Ni7Au (space group Fm-3m, no. 225), at the lattice parameters of CuNi7 by DFT-r2SCAN → theoretical energy gap 0.00 eV
MgZnSSe (space group P3m1) by DFT-PBE → theoretical energy gap 1.65 eV
TaVO5 (space group P21/m, no. 11), uniaxial [100] strain of +0.5% by DFT-PBEsol → theoretical energy gap 1.54 eV
Cs4PbSnSe6 (space group Cm, no. 8), (001)-plane biaxial strain: +3%, cell clamped out of plane by HSE06@PBE → theoretical energy gap 1.91 eV
GaS, sheet, +2.4% biaxial strain in its plane by HSEsol → theoretical energy gap 2.69 eV
FeI2, sheet by DFT-PBE → theoretical energy gap 0.00 eV
Li2AsCl (space group P-6m2), at 6 GPa by DFT-r2SCAN → theoretical energy gap 0.00 eV
CaTiCd4Sb4 (space group P2/m, no. 10), uniaxial [010] strain of -1.2% by DFT-PBE → theoretical energy gap 0.00 eV
Ir3Se8 (space group R-3) by DFT-PBE → theoretical energy gap 0.00 eV
ZrTiSe4 (space group P21/m) by B3LYP → theoretical energy gap 1.56 eV
MgZnO2 (space group Cm) by HSE06@PBE → theoretical energy gap 3.58 eV; vs experiment: MgZnO2 (alloy, P63mc): band gap 4.5 eV (film)
Mg3Hf2O7 (space group Cmc21) by HSEsol → theoretical energy gap 6.14 eV
SiGe5N8 (space group Pm, no. 6), +0.8% biaxial strain parallel to (001) by PBE+D3 → theoretical energy gap 2.49 eV
SnGe2SiO8 (space group Imm2, no. 44), (100)-plane biaxial strain: +3%, cell clamped out of plane by DFT-PBEsol → theoretical energy gap 1.02 eV
ferroelectric orthorhombic ZrO2 by PW91 → theoretical energy gap 3.88 eV; vs experiment: ZrO2 (P21/c): band gap 5.5 eV
rhombohedral LaOF (space group R-3m) by DFT-PBEsol → theoretical energy gap 4.24 eV
Mg3PAs (space group Pmm2), +3% biaxial strain in the (010) plane, other dimensions held by DFT-PBE → theoretical energy gap 1.09 eV
HgIn2Te4 (space group I-4, no. 82) by PBEsol0 → theoretical energy gap 1.73 eV; vs experiment: band gap 0.86 eV (defect chalcopyrite, 298 K, structure assignment uncertain)
YLuSi2O7 (space group C2, no. 5), at the lattice parameters of LuInSi2O7 by HSEsol → theoretical energy gap 6.50 eV
Ba2ZrTiO6 (space group Pmm2, no. 25), +1% biaxial strain parallel to (001) by DFT (LDA) → theoretical energy gap 2.27 eV; vs experiment: unstrained Ba2ZrTiO6 (alloy, Pm-3m): band gap 3.3 eV (diffuse reflectance)
α-LiFePO4, uniaxial [100] strain of +1% by BLYP (remark: not the ground state) → theoretical energy gap 0.21 eV
HInO2 (space group Pmn21, no. 31) by TPSS → theoretical energy gap 2.17 eV; vs experiment: optical gap 3.7 eV (at an unstated temperature, by diffuse reflectance, on a powder)
Eu2GaAl3 (space group R-3m, no. 166) by DFT (LDA) → theoretical energy gap 0.00 eV
CaO by GW (G0W0@PBE) → theoretical energy gap 5.95 eV; vs experiment: band gap 7.0 eV (NaCl type, approximate value)
baddeleyite-type TiO2 (space group P21/c), +4.5% shear strain between [001] and [010] by DFT-r2SCAN → theoretical energy gap 2.71 eV; vs experiment: unstrained TiO2 (phase not stated): band gap 3.0 eV (bulk)
Co3Au3Sn2 (space group P-6m2, no. 187), -1.5% biaxial strain parallel to (0001) by PW91 → theoretical energy gap 0.00 eV
AlB2P3 (space group P3m1, no. 156), +1% strain along [0001], no Poisson relaxation by HSE06@PBE → theoretical energy gap 0.87 eV
Ga2LuAlO6 (space group R3, no. 146), uniaxial [0001] strain of +2% by HSE06@PBE → theoretical energy gap 5.04 eV
8H-SiC (space group P63mc, no. 186), -1.5% biaxial strain parallel to (0001) by DFT-PBE → theoretical energy gap 1.68 eV; vs experiment: unstrained SiC (8H, P63mc): band gap 2.86 eV (indirect, exciton gap)
ScGaO3 (space group Pnma), +1.5% uniaxial strain along [001], other dimensions held by LDA (VWN) → theoretical energy gap 3.81 eV
alpha-quartz SiO2 (space group P3221, no. 154), uniaxial [1-100] strain of +3% by DFT-PBEsol → theoretical energy gap 5.61 eV; vs experiment: unstrained SiO2 (hexagonal, P3121): band gap 8.9 eV (direct)
beta1-Ni3Si, +3.6% biaxial strain parallel to (111) by DFT-r2SCAN → theoretical energy gap 0.00 eV; vs experiment: unstrained Ni3Si (Pm-3m): band gap 0 eV (metallic, no gap)